Simulation summary

4H-SnS2 [P63mc] was studied in LDA, where its computed bandgap energy equals 0.84 eV. As measured, it has a band gap of 2.22 eV (4-layer polytype, optical absorption). Ba2ZrRuO6 [Fm-3m] was studied in WC, where its net magnetic moment μ equals 0.20 μ_B/atom. Within mBJ, Sc$_{3}$YLu$_{2}$O$_{9}$ [P3m1, no. 156] (at the lattice parameters of La$_{2}$YSc$_{3}$O$_{9}$) is found to have a computed bandgap energy of 4.18 eV. Hf$_{3}$As$_{2}$S$_{3}$ [P$\bar{6}$2m, no. 189] was studied in PBE, where its average volume per atom equals 20.6 A^3/atom. Within PBEsol, NbTiSi$_{4}$ [F222, no. 22] (-1.5% uniaxial strain parallel to [001]) is found to have a longest Nb–neighbour distance in the first coordination sphere of 2.794 Å and a ⟨ε$_{⊥}$⟩ of 0.269 %. Within MS2, ordered MoS$_{1.5}$Te$_{0.5}$ [P3m1, no. 156] (+1.5% uniaxial strain parallel to [0001]) is found to have a computed bandgap energy of 0.38 eV. Within LDA, Sb$_{2}$CS [R3m, no. 160] is found to have a mean density of states in a window of roughly ±0.2 eV centred on E$_{F}$ of 0.289 states/eV per atom and an avg. Fermi velocity v$_{F}$ of 7.612 10⁵ m/s. Within PBEsol, PtIrW$_{2}$ [Pmm2, no. 25] is found to have a v$_{t}$ (polycrystal) of 3.057 km/s and a Debye temperature (elastic) of 411.4 K. ordered Sn$_{0.125}$Si$_{0.875}$ [P$\bar{4}$3m, no. 215] (ε$_{biax}$ = -1% in the (001) plane) was studied in PBE, where its lowest zone-center optical phonon frequency (negative if imaginary) equals 93.83 cm^-1. Within LDA, GaCd$_{3}$N [Pm$\bar{3}$m, no. 221] (at the lattice parameters of Zn$_{3}$GaN) is found to have a mean density of states in a window of roughly ±0.2 eV centred on E$_{F}$ of 0.406 states/eV per atom. ordered MoS$_{1.5}$Se$_{0.5}$ [Pmm2, no. 25] (ε$_{biax}$ = +3.6% in the (010) plane) was studied in PBE+D3(BJ) (remark: doubtful: the gap is so narrow that the bands may be inverted), where its conduction-band effective mass equals 0.58 m0. YbBa$_{2}$SbO$_{6}$ [Fm$\bar{3}$m, no. 225] was studied in MACE-MPA-0+D3(BJ) (machine-learned potential), where its longitudinal sound velocity v$_{l}$ (polycrystalline) equals 4.875 km/s, its v$_{t}$ (polycrystal) equals 2.748 km/s and its Debye temperature (elastic) equals 366.5 K. CuGaAl [Fmmm] was studied in PBE, where its formation energy per atom equals -0.11 eV/atom. Within PET-OMAD-S (machine-learned potential), a sheet of WPCl is found to have a lowest zone-center optical phonon frequency (negative if imaginary) of 203.1 cm^-1. Within r²SCAN, Ti2O3 [R-3c] (remark: doubtful) is found to have a mean density of states in a window of roughly ±0.2 eV centred on E$_{F}$ of 0.270 states/eV per atom. Within PBEsol, W2MoO9 [Cmmm] (-4.5% biaxial strain in the (010) plane, other dimensions held) (remark: doubtful) is found to have a conduction-band effective mass of 0.22 m0. Within PBEsol, zinc-blende gallium nitride (+2.4% equibiaxial strain in (001), other strain components zero) (remark: without LO-TO splitting) is found to have a maximum zone-center phonon frequency (no LO-TO splitting) of 498 cm^-1. Experimentally, unstrained GaN (F-43m) has a highest zone-centre phonon of 552 cm⁻¹. FeCrB$_{4}$ [P$\bar{6}$m2, no. 187] (ε = +2% along [1$\bar{1}$00], all other strain components zero) was studied in PBEsol, where its mean density of states in a window of roughly ±0.2 eV centred on E$_{F}$ equals 0.486 states/eV per atom, its energy difference ΔE with respect to the unstrained lattice equals 4.072 meV atom⁻¹ and its uniaxial tensile stress (negative in compression) equals 8.496 GPa. hcp magnesium [P6$_{3}$/mmc, no. 194] (under 3 GPa) was studied in r²SCAN, where its avg. Fermi velocity v$_{F}$ equals 10.05 10⁵ m/s and its melting point equals 1227 K. Measurements on Mg (hcp, P63/mmc) at ambient pressure find a melting point of 650 °C. Within LDA, ScGa3O6 [P-3m1] (on the lattice of ScIn3O6) is found to have a computed bandgap energy of 0.84 eV. Within PBEsol, TaNbP2 [Pmm2] (-1% biaxial strain in the (001) plane) is found to have an average volume per atom of 15.4 A^3/atom. Fe$_{2}$GdHo$_{2}$Ge$_{7}$ [Amm2, no. 38] was studied in PBE+U, where its formation energy per atom equals -0.54 eV/atom. CuPt-type In$_{0.5}$Ga$_{0.5}$P was studied in PBE, where its average volume per atom equals 23.6 A^3/atom. Within PBE+D3(BJ), Cu$_{2}$NF [P$\bar{4}$m2, no. 115] (under 15 GPa) is found to have a mean density of states in a window of roughly ±0.2 eV centred on E$_{F}$ of 0.291 states/eV per atom and an avg. Fermi velocity v$_{F}$ of 3.768 10⁵ m/s.